Computed values

Task: estimate the DFT (r2SCAN) result for GaAlSb2 (R3m).
Answer: lattice constant a 4.357 Å, lattice constant c 21.33 Å, density 4.834 g/cm³, mean distance to the nearest neighbour 2.664 Å, shortest distance from Sb to its first shell of neighbours 2.660 Å and longest distance from Sb to its first shell of neighbours 2.677 Å

Q: What does DFT (r2SCAN) give for InGaO3 II?
A: The lattice constant a is 3.321 Å, the lattice constant c is 12.04 Å, the density is 6.713 g/cm³ and the mean distance to the nearest neighbour is 1.988 Å.
In the lab, it shows a = 3.31, c = 12.039 Å (diffraction).

Task: estimate the DFT (r2SCAN) result for trigonal Fr2KI3 (#164).
Answer: lattice constant a 5.372 Å, lattice constant c 13.45 Å, density 4.276 g/cm³, mean distance to the nearest neighbour 3.781 Å and mean distance from I to its 6 nearest neighbours 3.833 Å

Task: estimate the DFT (r2SCAN) result for LiTaO3 (Pm-3m).
Answer: lattice constant a 3.930 Å, density 6.453 g/cm³, mean distance to the nearest neighbour 2.128 Å and mean distance from Li to its 12 nearest neighbours 2.779 Å
In the lab, LiTaO3 (trigonal, R3c) shows a density of 7.454 g/cm³ (298 K, X-ray density).

Q: What does DFT (r2SCAN) give for Sc2Co3Ga (R-3m) (-0.5% uniaxial strain along [1-100])?
A: The lattice constant a is 4.988 Å, the lattice constant c is 11.52 Å, the density is 6.734 g/cm³, the mean distance to the nearest neighbour is 2.533 Å, the shortest distance from Ga to its first shell of neighbours is 2.401 Å and the longest distance from Ga to its first shell of neighbours is 2.401 Å.

Q: What does DFT (r2SCAN) give for orthorhombic ordered Cd0.5Mg0.5S (#31) (-2.4% uniaxial strain parallel to [001])?
A: The lattice constant a is 4.122 Å, the lattice constant b is 8.235 Å, the lattice constant c is 5.626 Å, the density is 3.492 g/cm³, the mean distance to the nearest neighbour is 2.468 Å and the shortest distance from S to its first shell of neighbours is 2.442 Å.

Task: estimate the hybrid DFT (HSE06) result for monoclinic Mg2HfTiN4 (#10) (+1.5% uniaxial strain parallel to [001]).
Answer: lattice constant a 5.351 Å, lattice constant b 3.081 Å, lattice constant c 5.423 Å, density 6.544 g/cm³, mean distance to the nearest neighbour 2.149 Å and shortest distance from Mg to its first shell of neighbours 2.209 Å

Task: estimate the DFT (r2SCAN) result for orthorhombic RbAuS (#63).
Answer: lattice constant a 6.646 Å, lattice constant b 8.151 Å, lattice constant c 6.703 Å, density 5.754 g/cm³, mean distance to the nearest neighbour 2.671 Å and mean distance from S to its 2 nearest neighbours 2.319 Å
When it is measured, a = 6.639, b = 8.119, c = 6.596 Å (diffraction, on the paper's own axes).